{"formula": "Ga3PSb2", "sg": "I-4m2", "case": "at 1.5 GPa", "xc": "r²SCAN", "calculated band gap [eV]": 0.5}
{"formula": "WCo4Al3", "sg": "I4/mmm", "xc": "HSE", "formation enthalpy [eV/atom]": -0.4}
{"formula": "MgTiO3", "sg": "Cmc21", "xc": "WC", "remark": "doubtful", "electron band mass [m₀]": 2.04}
{"formula": "TiS", "sg": "P63/mmc", "case": "-0.8% biaxial strain in the (10-10) plane", "xc": "LDA", "lowest zone-centre optic mode frequency (negative when imaginary) [cm⁻¹]": 266.1}
{"formula": "Cs2NaInBr5Cl", "sg": "I4mm", "xc": "GGA-PBEsol", "formation enthalpy [eV/atom]": -1.6}
{"formula": "MgCrO2", "sg": "P4/mmm", "xc": "GGA-PBEsol", "remark": "not the ground state", "longitudinal wave speed c_L in a polycrystal [km/s]": 7.360, "transverse elastic wave velocity in the polycrystal [km/s]": 4.196, "Θ_D (elastic) [K]": 653.0}
{"formula": "LaTaO4", "sg": "I41/a", "case": "+1.2% equibiaxial strain in (001)", "xc": "PET-OMat-S (machine-learned potential)", "remark": "without LO-TO splitting", "ω_max(Γ) [cm⁻¹]": 792, "experimental value": "unstrained LaTaO4 (P21/c): highest zone-centre phonon 832 cm⁻¹ (polycrystal, 97.5% dense, infrared reflectivity fit)"}
{"formula": "Sc2InAlN4", "sg": "Cmmm", "case": "-2% biaxial strain in the (100) plane", "xc": "GGA-PBEsol", "cell volume per atom [Å3/atom]": 11}